Within MS2, HfTiCu in #107 (remark: doubtful: it includes the strain energy of another functional's geometry) is found to have a heat of formation of -0.1 eV per atom.

CuAu-ordered Ga0.5Al0.5As was studied in optPBE-vdW, where its calculated direct band gap equals 0.769 eV.

Within PBEsol, SrSn2Se3 in #71 is found to have a mean atomic volume of 28 Å³/atom.

In4NP3 in #160 (biaxial ε∥ = +2%, (0001) plane) was studied in r²SCAN, where its mean atomic volume equals 24 Å³/atom.

SiP (silicon phosphide) in #166 (biaxial ε∥ = -1%, (0001) plane) was studied in sX-LDA, where its calculated direct band gap equals 2.400 eV. In experiments on unstrained SiP (Cmc21), the band gap is 1.71 eV.

Within LDA, Ti5NbN6 in #164 (remark: doubtful: it includes the strain energy of another functional's geometry) is found to have a heat of formation of -2.1 eV per atom.

SnH4 in I-43m was studied in HSE06+D3, where its mean atomic volume equals 18 Å³/atom.

Pb2SiS4 (lead thiosilicate) in #40 was studied in PBEsol, where its hole effective mass mh* harmonically averaged over directions equals 0.861 mₑ, its arithmetic mean of the Voigt and Reuss shear moduli equals 14.49 GPa, its E_VRH equals 38.41 GPa, its Voigt-Reuss-Hill Poisson ratio ν_VRH equals 0.325 and its speed of sound (longitudinal, polycrystalline) equals 3.145 km/s.

MoNi3 in #59 was studied in SevenNet-0 (machine-learned potential), where its frequency of the lowest Γ-point optical mode (negative values denote imaginary frequencies) equals 115.2 1/cm.

monoclinic As2Se3 in P21/c (+1.5% biaxial strain in the (010) plane) was studied in rVV10, where its mean atomic volume equals 27 Å³/atom. In the lab, unstrained As2Se3 (P21/c) shows a volume of 25.93 Å³/atom (diffraction).

MgZn8 in #139 was studied in PET-OMat-S (machine-learned potential) (remark: without LO-TO splitting), where its top zone-centre optical mode equals 240 1/cm.

Zn2TiGeO6 in #146 was studied in r²SCAN, where its me* equals 1.75 mₑ.